{"formula": "cubic Ba₄Mo₃S₇", "sg": "Fm3̄m", "xc": "DFT (r2SCAN)", "mean atomic volume [Å³/atom]": 26.3}
{"formula": "tetragonal Ni₁₂Ga₄B", "sg": "P4/mmm", "case": "no spin", "xc": "DFT (r2SCAN)", "mean atomic volume [Å³/atom]": 10.9}
{"formula": "trigonal Hg₃GaAsTeF₄", "sg": "P3m1", "xc": "r2SCAN+rVV10", "mean atomic volume [Å³/atom]": 21.1}
{"formula": "tetragonal SrRuSi", "sg": "P4/nmm", "xc": "DFT-PBEsol", "mean atomic volume [Å³/atom]": 22.7}
{"formula": "K6Ir2O9", "sg": "Pmmn", "xc": "r2SCANh", "mean atomic volume [Å³/atom]": 17.5}
{"formula": "monoclinic ThB₂O₅", "sg": "P2₁/c", "xc": "DFT (r2SCAN)", "mean atomic volume [Å³/atom]": 10.1, "measured": "ThB2O5 (C2/c): volume = 12.59 Å³/atom (diffraction)"}
{"formula": "CoNiAs2", "sg": "Pmma", "xc": "DFT (r2SCAN)", "mean atomic volume [Å³/atom]": 13.8}
{"formula": "monoclinic CsNaC₈Bi₄Se₂", "sg": "C2/m", "xc": "r2SCAN+rVV10", "mean atomic volume [Å³/atom]": 23.1}
{"formula": "tetragonal Y₂Pd₅Si₂", "sg": "P4/mmm", "xc": "DFT (r2SCAN)", "mean atomic volume [Å³/atom]": 17.1}
{"formula": "tetragonal Nb₃Al₂C₂", "sg": "I4/mmm", "xc": "DFT (r2SCAN)", "mean atomic volume [Å³/atom]": 13.8}
{"formula": "TlCd2O2(BO3)", "sg": "C2/m", "xc": "DFT (r2SCAN)", "mean atomic volume [Å³/atom]": 12.8}
{"formula": "BeSe", "sg": "P63mc", "xc": "HSE06+D3", "mean atomic volume [Å³/atom]": 16.4}
{"formula": "orthorhombic BaV₂O₅(SeO₃)", "sg": "Pnma", "xc": "DFT (r2SCAN)", "mean atomic volume [Å³/atom]": 14.2, "measured": "volume = 14.02 Å³/atom (296 K, diffraction)"}
{"formula": "tetragonal V₂O₅", "sg": "I4̄", "xc": "r2SCAN+U", "mean atomic volume [Å³/atom]": 11.6, "measured": "V2O5 (Pmmn): volume = 12.65 Å³/atom (diffraction)"}
{"formula": "K2MgHfTe4", "sg": "P2/m", "xc": "r2SCAN+rVV10", "mean atomic volume [Å³/atom]": 31.9}
{"formula": "orthorhombic TiTa₃S₆", "sg": "Cmcm", "xc": "r2SCAN+rVV10", "mean atomic volume [Å³/atom]": 17.8}
{"formula": "hexagonal MnAs₂O₆", "sg": "P6₃/mcm", "xc": "DFT (r2SCAN)", "mean atomic volume [Å³/atom]": 10.6}
{"formula": "monoclinic NaBiS₂", "sg": "P2/c", "xc": "r2SCAN+rVV10", "mean atomic volume [Å³/atom]": 23.2}
{"formula": "Zr6GeTa2O18", "sg": "C2/c", "xc": "DFT (r2SCAN)", "mean atomic volume [Å³/atom]": 12.1}
{"formula": "tetragonal MgCdSiS₄", "sg": "I4̄", "xc": "r2SCAN+rVV10", "mean atomic volume [Å³/atom]": 23.6}
{"formula": "hexagonal Ta₂Co₃Al", "sg": "P6₃/mmc", "xc": "DFT (r2SCAN)", "mean atomic volume [Å³/atom]": 13.2}
{"formula": "cubic NaMg₃InTe₅", "sg": "P2₁3", "xc": "DFT-PBEsol", "mean atomic volume [Å³/atom]": 32.6}
{"formula": "orthorhombic Mg₇Pt₂₃Au₄", "sg": "Cmmm", "xc": "DFT (r2SCAN)", "mean atomic volume [Å³/atom]": 15.4}
{"formula": "hexagonal YAg₃Si₂O₇", "sg": "P6₃/m", "xc": "DFT (r2SCAN)", "mean atomic volume [Å³/atom]": 13.8}